1. rhombohedral molybdenum disulphide, sheared by +3% between the [1-100] and [0001] axes: non-SCC DFTB+LJ (tight binding) computed electronic band gap 1.88 eV
2. boron monoselenide (BSe) [#166], pressure: 4 GPa: HSE06+D3 V/N 14.8 Å3/atom
3. ordered Sn0.5Si2.5N4 [#216]: HSEsol computed electronic band gap 4.60 eV
4. Mg2TiSiN4 [Pmn21]: HSE06 V/N 11.4 Å3/atom
5. Ac2SiI2 [#164], (0001) biaxial strain, ε = +2%: LDA me* 0.29 m₀
6. Al4B3Sb3As4 [#160]: PET-MAD-S 1.6 (machine-learned potential) second-order elastic constant C44 42.17 GPa, polycrystalline Poisson's ratio ν (Hill average) 0.237, hardness (Vickers, empirical estimate) 7.150 GPa, isotropic aggregate VP 5.517 km/s, transverse elastic wave velocity in the polycrystal 3.237 km/s, Debye temperature (elastic) 386.4 K
7. MgPt5Al4 [#123]: HSE12s computed electronic band gap 0.00 eV
8. C16H4F6P2Se2 [P-1], at 1.5 GPa: HSE06+D3 unit-cell parameter a 3.783 Å, unit cell dimension b 6.013 Å, cell parameter along the c axis 15.96 Å, mass per unit volume 2.461 g/cm3, mean nearest-neighbor separation 1.345 Å, shortest center-to-vertex distance in the C coordination polyhedron 1.078 Å
9. mercuric selenide (HgSe) [#160]: Stillinger-Weber (force field) V/N 28.1 Å3/atom; vs experimental value: HgSe (F-43m): volume 28.07 Å³/atom (diffraction)
10. Pd5Si3 [#65]: r2SCAN mass per unit volume 9.001 g/cm3, mean nearest-neighbor separation 2.509 Å, unit-cell parameter a 6.913 Å, unit cell dimension b 8.439 Å, cell parameter along the c axis 3.899 Å, mean distance between the Pd site and its first-shell neighbors 2.750 Å
11. wurtzite magnesium sulphide, B4-type starting model: vdW-DF3-opt2 relative energy E_rel (reference: P3m1 structure) -5.43 meV/atom
12. triiron boride (Fe3B) [#121], (001) biaxial strain, ε = +3%: PET-OMat-S (machine-learned potential) strain energy Es 17.33 meV/atom, ⟨σ∥⟩ (tension positive) 9.299 GPa
13. carbon disulphide (CS2) [#136]: HISS me* 1.49 m₀
14. C26H12Br4GaS14 [#11], (001) biaxial strain, ε = -1.6%: r2SCAN+D3(BJ) density of states within about 0.4 eV of the Fermi energy 0.050 states/eV per atom
15. NbGe2O6 [#162]: MACE-MPA-0 (machine-learned potential) V/N 10.7 Å3/atom
16. CsRbCdFeH6 [#156]: LMBJ me* 1.64 m₀
17. AlVO3 [#12], magnetic configuration: parallel: LDA total magnetic moment per atom 0.39 μB/atom
18. platinum (Pt) [#166]: r2SCAN V/N 15.4 Å3/atom; vs experimental value: Pt (Fm-3m): volume 15.08 Å³/atom (diffraction)
19. C10H8N6 [P21]: rVV10 (remark: doubtful) hole effective mass mh* harmonically averaged over directions 8.003 m₀
20. Cu2GeP2 [#122]: PET-OMat-S (machine-learned potential) V/N 16.7 Å3/atom
21. Mg2Zr4CN [#164]: r2SCAN computed electronic band gap 0.00 eV
22. C18H12N2S2 [#2], pressure: 2 GPa: BEEF-vdW V/N 10.2 Å3/atom
23. ordered Sn1.5Ge3.5Pb [#8]: PET-OMAD-S (machine-learned potential) Voigt–Reuss–Hill shear modulus 20.79 GPa, VRH-averaged elastic modulus E 54.31 GPa, polycrystalline Poisson's ratio ν (Hill average) 0.306, isotropic aggregate VP 3.464 km/s, transverse elastic wave velocity in the polycrystal 1.831 km/s, Debye temperature (elastic) 199.4 K
24. Ge2SnSSe2 [#164]: r2SCAN formation energy -0.21 eV/atom